{"formula": "tetragonal V2Ir3Ga", "sg": "P4/mmm, #123", "xc": "HSE", "remark": "doubtful: it includes the strain energy of another functional's geometry", "ΔEf [eV per atom]": -0.61}
{"formula": "IrPtSi2", "sg": "Pmc21", "xc": "r2SCAN+rVV10", "DOS within ~0.2 eV of EF [states/eV per atom]": 0.131}
{"formula": "hexagonal LiSrAs", "sg": "P-6m2, #187", "xc": "GGA-PBEsol", "me* [m0]": 0.79}
{"formula": "hexagonal NaTe", "sg": "P6_3/mmc, #194", "xc": "GGA-PBEsol", "DOS within ~0.4 eV of EF [states/eV per atom]": 0.408}
{"formula": "Ba2AlO3Br", "sg": "P4/nmm", "xc": "GGA-PBEsol", "direction-averaged hole mass mh (harmonic mean) [m0]": 1.596, "polycrystalline shear modulus in the Voigt-Reuss-Hill approximation [GPa]": 27.62, "E_VRH [GPa]": 66.29, "C11 [GPa]": 112.5, "C12 [GPa]": 69.32}
{"formula": "triclinic Na5LiCl3Br3", "sg": "P1, #1", "xc": "WC", "remark": "doubtful", "direction-averaged hole mass mh (harmonic mean) [m0]": 2.453}
{"formula": "NbFeSb half-Heusler", "xc": "r²SCAN", "Tr(κL)/3 at 300 K [W/mK]": 30.69, "directionally averaged lattice thermal conductivity at 300 K without isotope scattering [W/mK]": 31.02, "experiment": "thermal conductivity = 17 W/(m K) (polycrystal, 295 K)"}
{"formula": "orthorhombic Ga4AsP3", "sg": "Amm2, #38", "xc": "LDA", "highest phonon frequency at q = 0 for the cell used in the calculation [cm^-1]": 401.9, "excess enthalpy over a mechanical mixture of P42/mnm GaAs and P42/mnm GaP [meV atom⁻¹]": 4.753}
{"formula": "rhombohedral CdZn4Te5", "sg": "R3m, #160", "xc": "r²SCAN", "low-frequency dielectric constant": 10.5}
{"formula": "tetragonal Hg2SnGeSb4", "sg": "I-4, #82", "xc": "GGA-PBEsol", "remark": "without LO-TO splitting", "highest optical phonon frequency at Γ [cm^-1]": 203}
{"formula": "cubic Hf3N4", "sg": "I-43d", "case": "+3% uniaxial strain along [110]", "xc": "QSGW", "calculated lowest direct band-gap energy E_dir [eV]": 2.030, "experiment": "unstrained Hf3N4 (cubic Th3P4 type, I-43d): band gap = 1.8 eV (nearly direct; spectroscopy combined with theory, soft X-ray spectroscopy)"}
{"formula": "orthorhombic VNb5", "sg": "Cmmm, #65", "case": "at 7.5 GPa", "xc": "GGA-PBEsol", "DOS within ~0.2 eV of EF [states/eV per atom]": 1.504}